Simulation summary

CrSiTe3, sheet
functional: DFT-HSE06
ionisation energy: 5.38 eV

vacancy-ordered double perovskite Rb2TiCl6 (Fm-3m), (111) surface, 22.8 Å film
functional: DFT-PBEsol
mean nearest-neighbour (NN) spacing: 2.586 Å
height difference between the highest and lowest nuclei in the film: 19.95 Å
shortest interatomic distance: 2.325 Å

Ta2NbIr (Fm-3m), Nb-site Hf, site fraction 1/8
functional: DFT-PBEsol
substitution energy E_sub: 0.70 eV

alpha-quartz silica (P3_221), (0001) surface plane, 11.0 Å thick
functional: DFT (LDA)
remark: doubtful: it includes the strain energy of another functional's geometry
surface energy γ: 2.47 J m⁻²
experimental value: SiO2 (quartz, P3121): mean surface energy 0.78 J/m² (powder)

BeTeO4 (I-4), Au substituting for Be, 1 in 5
functional: DFT-HSE06
computed energy gap between occupied and unoccupied states: 1.929 eV
total magnetization of the cell: 1 Bohr magnetons
maximum spin magnetic moment on a single atom: 0.558 Bohr magnetons

Ba3Ac (P6_3/mmc), Ba-site La, site fraction 1/18
functional: PET-OMat-S (machine-learned potential)
substitution energy E_sub: 0.26 eV

CsCl-type MgRh (Pm-3m), neutral B interstitial, 32-atom cell, Mg-rich
functional: DFT (LDA)
remark: doubtful: it includes the strain energy of another functional's geometry
defect formation energy: -0.47 eV

VWMoSi6 (Fmm2), (100) surface plane, 6.7 Å thick
functional: DFT-PBEsol
D(E) averaged from about 0.2 eV below to about 0.2 eV above E_F: 0.869 states/eV per atom

NaNO2 (Imm2), (010) surface, 13.7 Å film
functional: DFT-PBE
mean nearest-neighbour (NN) spacing: 1.564 Å
height difference between the highest and lowest nuclei in the film: 13.03 Å
shortest interatomic distance: 1.250 Å

GaAl5N6 (R3), N-site C (site 4 of 4), x_C = 16.7%
functional: DFT-r2SCAN
computed largest energy gap near the Fermi level: 2.508 eV
computed energy gap between occupied and unoccupied states: 0.000 eV

face-centered cubic cobalt, (111) surface plane, 14.2 Å thick
functional: DFT (LDA)
D(E) averaged from about 0.2 eV below to about 0.2 eV above E_F: 1.167 states/eV per atom
spin polarization P close to the Fermi level: -71.00 %
maximum spin magnetic moment on a single atom: 1.727 Bohr magnetons

InSb3Se2Te4 (Cm), (010) surface plane, 8.4 Å thick
functional: DFT-PBE
mean nearest-neighbour (NN) spacing: 2.724 Å
height difference between the highest and lowest nuclei in the film: 11.01 Å
shortest interatomic distance: 2.557 Å

PdSeS (P2_1/c), neutral Se-on-Pd antisite (site 1 of 2), supercell size: 24 atoms
functional: rVV10
mean outward relaxation of the nearest neighbours around the defect: 0.180 Å
largest displacement magnitude among host-lattice atoms: 0.218 Å

wurtzite gallium nitride (P6_3mc)
functional: DFT-PBE
computed lowest direct band-gap energy E_dir: 2.051 eV
experimental value: band gap 3.39 eV (300 K)

Sn2Si3CGe4 (Cm), (010) surface plane, 7.8 Å thick
functional: r2SCAN+D3(BJ)
workfunction: 4.71 eV

zinc-blende indium antimonide (F-43m), (110) surface plane, 11.5 Å thick
functional: r2SCAN+rVV10
electron affinity: 3.94 eV
experimental value: electron affinity 4.59 eV (single crystal, (110) face, photoelectric threshold minus gap)

SnSi2 (Cm), Sn-site In (site 3 of 4), site fraction 1/12
functional: SevenNet-l3i5 (machine-learned potential)
substitution energy E_sub: 0.15 eV

Al10Ga2C3 (C2)
functional: PBE+D3
D(E) averaged from about 0.4 eV below to about 0.4 eV above E_F: 0.186 states/eV per atom

La2Cu2Cd (Cmmm), (100) surface plane, 6.5 Å thick
functional: DFT-PBE
D(E) averaged from about 0.2 eV below to about 0.2 eV above E_F: 1.149 states/eV per atom

HfGeSn4N8 (Pm)
functional: DFT-PBEsol
V/N: 15.8 A^3/atom

Sn4SiGe5 (Imm2), Sn-site Sb (site 2 of 4), x_Sb = 5%
functional: DFT-PBE
D(E) averaged from about 0.4 eV below to about 0.4 eV above E_F: 0.134 states/eV per atom

ZnCd3S4 (Cm), neutral S monovacancy (site 1 of 4), supercell size: 32 atoms
functional: B3LYP
computed largest energy gap near the Fermi level: 2.366 eV
computed energy gap between occupied and unoccupied states: 2.366 eV

TaNbP2 (Cm), Nb-site Hf (site 1 of 3), site fraction 1/9
functional: DFT-r2SCAN
a: 15.22 Å
unit cell dimension b: 3.332 Å
unit cell dimension c: 10.03 Å
⟨d⟩ from the doped site to its 6 NNs: 2.578 Å
relative change in volume per atom: 0.675 %

ScGaAl2N4 (Pm), N-site C (next to 3 Al and 1 Sc), +3% in-plane biaxial strain, (010)-oriented (hexagonal parent {11-20}), doping level 1 in 16
functional: vdW-DF-cx
total magnetization of the cell: 1 Bohr magnetons
maximum spin magnetic moment on a single atom: 0.486 Bohr magnetons

AlGaN2 (P3m1), (11-20) surface, 4.7 Å film
functional: PBE0@PBE
computed lowest direct band-gap energy E_dir: 3.590 eV

InGa4As3Sb2 (Cm), (010) surface plane, 4.2 Å thick
functional: DFT-PBEsol
mean nearest-neighbour (NN) spacing: 2.480 Å
height difference between the highest and lowest nuclei in the film: 3.256 Å
shortest interatomic distance: 2.413 Å

indium (I4/mmm), (001) surface plane, 13.6 Å thick
functional: WC+SOC
computed E_g: 0.00 eV
experimental value: bulk In (I4/mmm): band gap 0 eV (a metal, no gap)

YNbB4 (Pmmm), neutral Y-on-Nb antisite, supercell size: 24 atoms
functional: DFT (LDA)
D(E) averaged from about 0.4 eV below to about 0.4 eV above E_F: 0.163 states/eV per atom

iron tetraboride (Pnnm), (010) surface plane, 10.5 Å thick
functional: DFT (LDA)
remark: doubtful
D(E) averaged from about 0.2 eV below to about 0.2 eV above E_F: 0.264 states/eV per atom

Fe7Ru (P-6m2), neutral Fe monovacancy (site 3 of 3), supercell size: 24 atoms
functional: DFT-PBEsol
remark: doubtful: the cells may be in different spin or electronic states, so their differences needn't come from the stated change
D(E) averaged from about 0.4 eV below to about 0.4 eV above E_F: 1.232 states/eV per atom

B2 MgSc (Pm-3m)
functional: DFT (LDA)
ΔE_f: -0.02 eV atom⁻¹

HfZr2Ti3H6 (Pm)
functional: vdW-DF-cx
D(E) averaged from about 0.4 eV below to about 0.4 eV above E_F: 0.598 states/eV per atom
enthalpy of mixing ΔH_mix from the Pm end members ZrTiH2 and HfTiH2: 1.550 meV/atom